According to DD-r2SCANH, C2NF3 in Pnma, orthorhombic has a calculated energy band gap of 13.32 eV.

At the r2SCAN+rVV10 level, LaBiZnO4 in P21, monoclinic (NM calculation) shows a calculated energy band gap of 3.08 eV.

At the r2SCAN level, CoRhPd2 in P-6m2 shows a calculated energy band gap of 0.00 eV.

According to r2SCAN, CoNi4GaTe2 in R-3m has a calculated energy band gap of 0.00 eV.

At the r2SCAN level, Y4CoPd11 in I4/mmm shows a calculated energy band gap of 0.00 eV.

Measurements on BiS2 (C2/m) find an optical gap of 1.1 eV (at an unstated temperature, by UV-Vis-NIR spectroscopy). According to HSE06, BiS2 in C2/m has a calculated energy band gap of 1.69 eV.

According to r2SCAN, Si8B12P in P-1 (no spin) has a calculated energy band gap of 0.31 eV.

According to r2SCAN+U, CaCu3MnTc3O12 in R-3, rhombohedral has a calculated energy band gap of 0.00 eV.

According to G0W0 with spin-orbit coupling, Al2GeO5 in C2/c, monoclinic has a calculated energy band gap of 7.42 eV.

At the r2SCAN+U+rVV10 level, NiFe2Cl6 in P2/m, monoclinic shows a calculated energy band gap of 1.57 eV.

At the r2SCAN+U level, CoPdZrO6 in P42nm, tetragonal shows a calculated energy band gap of 0.31 eV.

At the G0W0 with spin-orbit coupling level, FrCsPtSb2 in Cmcm, orthorhombic shows a calculated energy band gap of 1.40 eV.

According to r2SCAN, ZrNbMoMn3 in P63mc, hexagonal has a calculated energy band gap of 0.00 eV.

According to r2SCAN+U+rVV10, CrNbO5 in Pnma, orthorhombic has a calculated energy band gap of 0.00 eV.

Measurements on Mn3Si (Fm-3m) find a band gap of 0 eV (a metal, no gap). At the r2SCAN level, Heusler-type Mn3Si shows a calculated energy band gap of 0.00 eV.

According to r2SCAN, YFeCo in Imma, orthorhombic has a calculated energy band gap of 0.00 eV.

According to r2SCAN+U, NiWSiO6 in P2, monoclinic has a calculated energy band gap of 2.75 eV.

At the HSE06 level, Cs10Rb2TiPb5Sn3S4 in P-1 shows a calculated energy band gap of 1.37 eV.

According to HSE06, Cs2MnSnCl6 in Fm-3m, cubic has a calculated energy band gap of 3.46 eV.

According to HSE06, La2CuTi2O8 in Pc has a calculated energy band gap of 2.74 eV.

In experiments on HgSe (F-43m), the band gap is 0.0 eV (zero-gap material). At the HSE06 level, cinnabar-type HgSe in P3221 shows a calculated energy band gap of 1.42 eV.

At the r2SCAN level, CrNb5O6 in I4/mmm, tetragonal shows a calculated energy band gap of 0.00 eV.

At the r2SCAN level, V2Fe4Si5 in Ibam, orthorhombic shows a calculated energy band gap of 0.00 eV.

According to r2SCAN, Ni2ZnB2 in Cmmm, orthorhombic has a calculated energy band gap of 0.00 eV.